Simulation summary

## sodium bismuth sulfide [R-3m, No. 166], (11-20) surface, d_slab = 6.1 Å
hybrid DFT (HSE06) results
electron affinity: 3.9 eV

## SnGeO4 [Pmn21]
DFT-PBEsol results
density: 6.548 g/cm³
mean distance to the nearest neighbour: 1.941 Å
lattice constant a: 3.066 Å
lattice constant b: 9.231 Å
lattice constant c: 4.576 Å
mean distance from Ge to its 6 nearest neighbours: 1.928 Å

## BiSb3SeTe5 [Cm], (010) surface, 6.4 Å film
DFT-PBE results
mean distance to the nearest neighbour: 2.841 Å
distance between the film's outermost nuclei: 5.680 Å
shortest distance between two atoms: 2.593 Å

## BiSb5Se9, two-dimensional structure
hybrid DFT (HSE06) results
electron affinity: 4.7 eV

## In4TeSeS2 [Cm, No. 8], two-dimensional structure, thickness of 3 layers
HSE06@PBE results
calculated smallest direct gap: 1.447 eV

## zirconium carbosulfide MAX phase, P incorporated on the C sublattice (P_C), 1-in-8 replacement
DFT-PBE results
substitution energy: 0.3 eV

## Sn6C5Ge [P3m1, No. 156], N incorporated on the C sublattice (N_C) (site 2 of 5), 6.67% N doping
rev-vdW-DF2 results
lattice constant a: 3.660 Å
lattice constant c: 18.73 Å
mean distance from the doped site to its 4 nearest neighbours: 2.237 Å
change in volume per atom: 0.462 %

## AgBiS (silver bismuth sulfide) [Pnma, No. 62]
DFT-PBE results
calculated gap between filled and empty levels: 0.000 eV

## Li-Zn compound LiZn3 [P63/mmc, No. 194], (0001) surface, d_slab = 8.7 Å
DFT-PBE results
density of states within about 0.2 eV of the Fermi level: 0.319 states/eV per atom

## Ga3As2Sb [Imm2], (100) surface, 6.2 Å film
DFT-PBEsol results
ionization energy: 4.9 eV

## LiBeAs (lithium beryllium arsenide) [P4/nmm, No. 129]
DFT-PBEsol results
lattice constant a: 3.728 Å
lattice constant c: 6.181 Å
observed: a = 3.749, c = 6.219 Å (X-ray diffraction)

## δ-Al3Pd2, Au incorporated on the Pd sublattice (Au_Pd), 1-in-12 replacement
DFT-PBE results
substitution energy: 0.8 eV